Simulation summary

Ni₂PtSi₄Zr [Pm] was studied in SCAN, where its density of states N(E) averaged over approximately E_F ± 0.2 eV equals 0.376 states/eV per atom. AlGa₂N₃ [P3m1] was studied in HSE06@PBE, where its theoretical band gap equals 3.91 eV. When AlGa2N3 (alloy, P63mc) is measured, the band gap is 4.09 eV (film, photoluminescence peak). Within PBEsol, niobium phosphide (NbP) [Pnma] is found to have an enthalpy of formation of -0.96 eV atom⁻¹. Within LDA, LaGa2 [P6/mmm] is found to have a density of states N(E) averaged over approximately E_F ± 0.2 eV of 0.586 states/eV per atom and an average band velocity magnitude at E_F of 4.398 10⁵ m/s. C₄GeSi₃Sn₂ [P3m1] was studied in PBE (remark: doubtful: it includes the strain energy of another functional's geometry), where its enthalpy of formation equals 0.19 eV atom⁻¹. A two-dimensional (2D) nanosheet of Mo₃S₄Te₂ (uniaxial strain ε_xx = -0.8%, x ∥ shortest lattice vector) was studied in PBEsol, where its in-plane lateral strain equals 0.175 %. Within PBE, Co2NiSn6 [P-3m1] is found to have a theoretical band gap of 0.00 eV. Within PET-OMat-S (machine-learned potential), PtNiGeSi [Pm] is found to have a Voigt–Reuss–Hill shear modulus of 58.53 GPa and an E_Hill of 155.5 GPa. WMoO6 [Cmm2] (-3% uniaxial strain along [001]) was studied in PBE, where its theoretical minimum direct energy gap equals 1.524 eV. MgZnO2 [P-4m2] (+1.5% biaxial strain in the (001) plane) was studied in r2SCAN (remark: without LO-TO splitting), where its highest optical phonon frequency at Γ equals 540 cm⁻¹. Within PBEsol, rutile molybdenum dioxide [P4₂/mnm] is found to have a lowest zone-center optical phonon frequency (negative if imaginary) of 146.2 cm⁻¹. YSc2AlN4 [Cmme] was studied in PBEsol, where its average volume per atom equals 11.5 Å3/atom. TlBiSe2 [R-3m] was studied in r2SCAN, where its hole conductivity effective mass (directional harmonic mean) equals 0.168 m_e and its temperature of fusion (T_fus) equals 1021 K. Experiment gives it a melting point of 995 K (Tl2Se-Bi2Se3 phase diagram). Within PBE, cubic lead zirconate is found to have an electron effective mass m* of 0.28 m_e. MoS₃Se₃W₂ [Cm] ((001) biaxial strain, ε_∥ = +1.6%, ε_⊥ = 0) was studied in PET-OMat-S+D3(BJ) (machine-learned potential), where its energy difference ΔE with respect to the unstrained lattice equals 3.987 meV/atom and its direction-averaged in-plane stress σ_ip (positive for tension) equals 2.041 GPa. Within PBEsol, ilmenite-type lithium niobate (-1.5% (0001) biaxial strain) is found to have an energy difference ΔE with respect to the unstrained lattice of 5.557 meV/atom and a direction-averaged in-plane stress σ_ip (positive for tension) of -5.022 GPa. Within LDA, FHfInN₂ [P6̄m2] is found to have a theoretical minimum direct energy gap of 0.545 eV. Within LDA, CGe₈Si₇ [Cm] (at a pressure of 2 GPa) is found to have a lattice parameter along the a axis of 12.49 Å, a cell length b of 3.777 Å, a cell length c of 13.11 Å, a calculated density of 4.307 g/cm^3, a mean nearest-neighbour distance of 2.249 Å and a shortest Ge nearest-neighbour distance of 2.023 Å. Zn2GeSiN4 [P21] (+0.5% biaxial strain in the (001) plane) was studied in PET-MAD-S 1.6 (machine-learned potential), where its average volume per atom equals 10.9 Å3/atom. SrAl2HfO6 [R32] was studied in PBEsol, where its theoretical band gap equals 3.69 eV. Within r2SCAN, Sr2HfTiO6 [Pmm2] is found to have an average volume per atom of 13.0 Å3/atom. CoFe₂MnNi₈ [C2/m] was studied in RPBE (remark: doubtful: it includes the strain energy of another functional's geometry), where its enthalpy of formation equals -0.10 eV atom⁻¹. Within HSE06, a two-dimensional (2D) nanosheet of PtS₂SnTe₂ (remark: doubtful) is found to have an ionization energy of 4.69 eV. Within PBE, IrLi₄O₆Ru [C2] (+1.6% (010) biaxial strain) is found to have a lattice parameter along the a axis of 5.196 Å, a cell length b of 8.758 Å, a cell length c of 5.263 Å, a calculated density of 6.125 g/cm^3, a mean nearest-neighbour distance of 2.056 Å and a shortest O nearest-neighbour distance of 2.017 Å. ordered Si₀.₅Sn₀.₅ [P3̄m1] was studied in PBE, where its density of states N(E) averaged over approximately E_F ± 0.2 eV equals 0.289 states/eV per atom and its average band velocity magnitude at E_F equals 4.415 10⁵ m/s. Within PET-OMat-S (machine-learned potential), Cd₅MgS₆ [P31m] (uniaxially strained by +3% along [0001]) is found to have an average volume per atom of 25.9 Å3/atom. Within GFN1-xTB (tight binding), ordered Mo₀.₇₅W₀.₂₅S₂ [P6̄m2] (remark: doubtful: it relaxed to a cell whose proportions differ from the given one's by over 8%) is found to have an average volume per atom of 17.6 Å3/atom. Within PBEsol, ordered HgSe₀.₅Te₀.₅ [P3m1] (+3% [112̄0] uniaxial strain, lateral dimensions fixed) (remark: without LO-TO splitting) is found to have a highest optical phonon frequency at Γ of 153 cm⁻¹. Ba2SnPbO6 [P4/mmm] was studied in PBE (remark: doubtful: it includes the strain energy of another functional's geometry), where its enthalpy of formation equals -1.92 eV atom⁻¹. Within TPSS, Al₆CuPt₂Ti₃ [Imm2] (+3% (010) biaxial strain) is found to have an average volume per atom of 15.5 Å3/atom. O₈SiSnTi₂ [Pmmm] (at a pressure of 4 GPa) was studied in PBEsol, where its hole conductivity effective mass (directional harmonic mean) equals 1.815 m_e. Within GW (G₀W₀@PBE), GaN₂Y [P4̄m2] is found to have a theoretical minimum direct energy gap of 2.612 eV.